Calculated properties

[PBE] ordered Sn0.375Si0.125Ge0.5 [P3m1, no. 156], neutral germanium vacancy (VGe) (next to 3 Ge and 1 Si), 32-atom cell: average outward displacement of the defect's nearest neighbors = -0.276 Å, maximum host-atom displacement = 0.300 Å
[WC] ordered In0.75Ga0.25Sb0.25P0.75 [R3m, no. 160]: volume per atom = 26.1 A^3/atom
[PBE] C1 Se1 Y2, (11-20) thin film, about 7 Å thick (on the ordered crystal's own axes): CBM depth below vacuum = 2.53 eV
[PBE] S1 Se5 Ta3, 2D sheet (remark: doubtful): density of states within about 0.4 eV of the Fermi energy = 0.637 states/eV per atom
[PBEsol] sinoite (disilicon dinitride oxide), substitutional boron impurity at the silicon site (BSi), 1 in 12 (remark: doubtful: it includes the strain energy of another functional's geometry): substitution energy = 3.05 eV
[PBEsol] ZrPt [Cmcm]: volume per atom = 18.7 A^3/atom; vs measured: ZrPt (Pm-3m): volume 18.13 Å³/atom (diffraction)
[PBE+D3(BJ)] Ruddlesden-Popper Ba2PbO4 [I4/mmm], (001) surface, 19.9 Å film: CBM depth below vacuum = 2.59 eV
[PBEsol] Ge3N4 [I-43d], neutral F interstitial, 28-atom cell, N-rich: formation energy = 1.06 eV
[rev-vdW-DF2] As6 Ga1 In5 [P-4m2, no. 115]: computed ε(lowest unoccupied) − ε(highest occupied) = 0.000 eV
[PBEsol] rutile iridium oxide, neutral hydrogen interstitial (H_i), 24-atom cell, O-rich: formation energy = 0.11 eV
[PBE+D3(BJ)] Pt3 S1 Se7 Ti1 [Pm, no. 6] (remark: doubtful: it relaxed to a cell whose proportions differ from the given one's by over 8%): density of states within about 0.4 eV of the Fermi energy = 0.260 states/eV per atom
[LDA] (010)-oriented Au1 Cu1 In8 surface [C222, no. 21], 11.9 Å film (remark: doubtful: it includes the strain energy of another functional's geometry): surface energy σ = 0.65 J/m^2
[PET-MAD-S 1.6 (machine-learned potential)] Ir1 S1 Sb1 [Pmn2_1, no. 31]: lowest optical phonon frequency at Γ (imaginary shown as negative) = 98.85 1/cm
[PBE0@PBE] ordered SnS0.5Se0.5 [P2_1/m, no. 11], 2D sheet, 1 layer: ionization potential (IP) = 4.87 eV
[LDA] Ge1 O3 Ti1 [R-3, no. 148] (remark: doubtful: it includes the strain energy of another functional's geometry): ΔEf = -2.55 eV per atom
[PBE] C2 Si1 Ti1 [P6_3mc, no. 186] (remark: doubtful): direction-averaged hole mass mh (harmonic mean) = 1.620 m_0
[PBE] Ga3 Pt2, (0001) thin film, about 10 Å thick: work function = 4.15 eV
[MACE-MPA-0 (machine-learned potential)] boron subphosphide (B6P) [R-3m, no. 166], neutral phosphorus vacancy (VP), 28-atom cell, P-rich: formation energy = 4.03 eV
[PBE+D3(BJ)] zirconium ditelluride (ZrTe2) [P-3m1, no. 164], 2D sheet, 4 layers: work function = 4.88 eV
[PBEsol] BaAg2As2 [I4/mmm], (100) surface, 4.5 Å film: nearest-neighbor distance averaged over all atoms = 2.738 Å, film thickness measured between the outermost atomic centers = 2.116 Å, shortest interatomic distance = 2.568 Å
[LDA] (111)-oriented Ga3 Lu1 surface [Pm-3m, no. 221], 7.2 Å film: work function = 4.34 eV
[LDA] (001)-oriented K1 Na1 Te1 surface [Pnma, no. 62], 13.9 Å film (remark: doubtful: it includes the strain energy of another functional's geometry): surface energy σ = 0.35 J/m^2
[PBEsol] (110)-oriented Br1 Cs3 I2 surface [P4/mmm, no. 123], 9.4 Å film: nearest-neighbor distance averaged over all atoms = 3.739 Å, film thickness measured between the outermost atomic centers = 6.417 Å, shortest interatomic distance = 3.603 Å
[PBEsol] In2GaAsSb2 [Imm2], (010) surface, 5.7 Å film: surface energy σ = 0.35 J/m^2
[PBEsol] (11-20)-oriented ordered AlP0.2As0.8 surface [R3m, no. 160], 4.0 Å film: computed direct band gap = 2.126 eV
[PBE] (11-20)-oriented Al1 As1 Ga2 P2 surface [P3m1, no. 156], 5.9 Å film: ionization potential (IP) = 5.41 eV
[PBE+D3(BJ)] Mo2S3Se [P3m1], N substituting for S (site 2 of 3), 1 in 12: substitution energy = 1.88 eV
[PW91] Nb1 O4 Ti1 [Cm, no. 8] (remark: doubtful): density of states within about 0.4 eV of the Fermi energy = 0.394 states/eV per atom
[PBEsol] ordered ZnGa1.5Al0.5O4 [R-3m, no. 166], neutral aluminum-on-zinc antisite (AlZn), 28-atom cell, from the pure elements: formation energy = -1.13 eV
[PBEsol] 1T-tantalum disulfide, 2D sheet, 4 layers: work function = 5.19 eV; vs measured: TaS2 (P-3m1): work function 5.2 eV
[SevenNet-0 (machine-learned potential)] Ba2 O8 Pt3 [R-3m, no. 166]: ΔEf = -1.25 eV per atom
[PBEsol] Co [Fm-3m], (111) surface, 12.2 Å film: net magnetic moment μ = 1.68 Bohr magnetons per atom